Calculated properties

Cu2O4Zr in #88
functional: r²SCAN+U
compression modulus: 214 GPa

BiNb in #129
functional: r2SCAN
compression modulus: 49 GPa

AgKO12Te2V2 in #8
functional: r²SCAN+U
compression modulus: 74 GPa

LaP in P63/mmc
functional: r2SCAN
compression modulus: 75 GPa
lab value: LaP (Fm-3m): bulk modulus = 67 GPa

Hf7O16Zr in #1
functional: r²SCAN+rVV10
compression modulus: 227 GPa

AuBa2Pd2 in #64
functional: r2SCAN
compression modulus: 53 GPa

Ga2P2Sr in #166
functional: r2SCAN
compression modulus: 67 GPa

CuK3O2 in #92
functional: r²SCAN+U
compression modulus: 29 GPa

BBr3Mo8S16 in #155
functional: r²SCAN+rVV10
compression modulus: 42 GPa

Ir3Bi2SeS in R3m
functional: r2SCAN
compression modulus: 99 GPa

pyrochlore F3Fe
functional: r²SCAN+U
compression modulus: 59 GPa
lab value: F3Fe (R-3c): bulk modulus = 12 GPa (powder, high-pressure energy-dispersive X-ray diffraction)

O13Pb2SnTa4 in #8
functional: PBEsol
compression modulus: 116 GPa

FeGe9Mn10N20 in #82
functional: r2SCAN
compression modulus: 168 GPa

As2Li3Na3 in #164
functional: r2SCAN
compression modulus: 30 GPa

Li2TiO2 in P3m1
functional: r2SCAN
compression modulus: 68 GPa

HoIn in #221
functional: r2SCAN
compression modulus: 64 GPa

Al2Ga3In3Mg8N16Sr4 in #8
functional: r2SCAN
compression modulus: 123 GPa

BBeTi in #74
functional: r2SCAN
compression modulus: 180 GPa

B4MgNb in #191
functional: r2SCAN
compression modulus: 203 GPa

Fe16Ga7Sc6 in #225
functional: r2SCAN
compression modulus: 118 GPa

CaCrO6TcY in #4
functional: r²SCAN+U
compression modulus: 196 GPa

CsIn3Sb2Te2 in #119
functional: r²SCAN+rVV10
compression modulus: 31 GPa

Sc2WO6 in P42/mnm
functional: r2SCAN
compression modulus: 201 GPa

B12Re5Ru in #189
functional: r2SCAN
compression modulus: 347 GPa